First-principles data

O<sub>3</sub>Rb<sub>2</sub>Te in P-3, no. 147; r2SCAN; V/N: 22.9 Å³/atom; vs measured: O3Rb2Te (C2/m): volume = 22.73 Å³/atom (diffraction)
B<sub>6</sub>O<sub>12</sub>RbTa in R3, no. 146; r²SCAN+rVV10; V/N: 12.6 Å³/atom
Li<sub>2</sub>RuZn in Pmmm, no. 47; r2SCAN; V/N: 13.4 Å³/atom
Re3BeAlSi4 in I4mm; HSE06; V/N: 12.6 Å³/atom
AgS<sub>2</sub>Sc in P3m1, no. 156, no spin; r²SCAN+rVV10; V/N: 20.6 Å³/atom
AcTe2 in P4/nmm; LDA; V/N: 32.5 Å³/atom
Zr(SeO3)2 in P-3; r2SCAN; V/N: 16.1 Å³/atom
As<sub>2</sub>BCsNa<sub>2</sub> in I4/mmm, no. 139; rev-vdW-DF2; V/N: 29.4 Å³/atom
AsMgPt in F-43m, no. 216; r2SCAN; V/N: 18.5 Å³/atom
AgBa<sub>2</sub>F<sub>7</sub> in C2/m, no. 12; r²SCAN+rVV10; V/N: 16.1 Å³/atom
SrPd3Zn2 in P6/mmm; r2SCAN; V/N: 18.2 Å³/atom
NaSi2BO6 in P43; PBEsol; V/N: 11.6 Å³/atom
Ba3GeTe in Pnma; r2SCAN; V/N: 42.5 Å³/atom
In<sub>2</sub>Se<sub>4</sub>Zn in Amm2, no. 38; r2SCAN; V/N: 27.6 Å³/atom; vs measured: In2Se4Zn (I-4): volume = 26.60 Å³/atom (diffraction)
B<sub>2</sub>Ga<sub>2</sub>K<sub>2</sub>O<sub>7</sub> in P321, no. 150; r²SCAN+rVV10; V/N: 14.0 Å³/atom; vs measured: volume = 14.15 Å³/atom (diffraction)
As<sub>2</sub>Cs<sub>3</sub>Tl<sub>3</sub> in R-3m, no. 166; r²SCAN+rVV10; V/N: 36.8 Å³/atom
SrCaTi2O6 in R3; r2SCAN; V/N: 11.7 Å³/atom
Br<sub>6</sub>PbSn<sub>2</sub> in C2/m, no. 12; r²SCAN+rVV10; V/N: 31.7 Å³/atom
O<sub>4</sub>Pb<sub>2</sub>Th in I4/mmm, no. 139; r²SCAN+rVV10; V/N: 17.6 Å³/atom
AlF<sub>6</sub>HgLi in P-31c, no. 163; r2SCAN; V/N: 11.8 Å³/atom
AlI<sub>3</sub> in Pnma, no. 62; r²SCAN+rVV10; V/N: 40.9 Å³/atom; vs measured: AlI3 (P21/c): volume = 41.17 Å³/atom (diffraction)
BK<sub>2</sub>Pt<sub>2</sub> in I4cm, no. 108; r2SCAN; V/N: 30.4 Å³/atom
AsPRb<sub>2</sub>Zn<sub>2</sub> in P-6m2, no. 187; r²SCAN+rVV10; V/N: 26.7 Å³/atom
VRh3 in Pm-3m; r2SCAN; V/N: 13.4 Å³/atom; vs measured: volume = 13.66 Å³/atom (diffraction)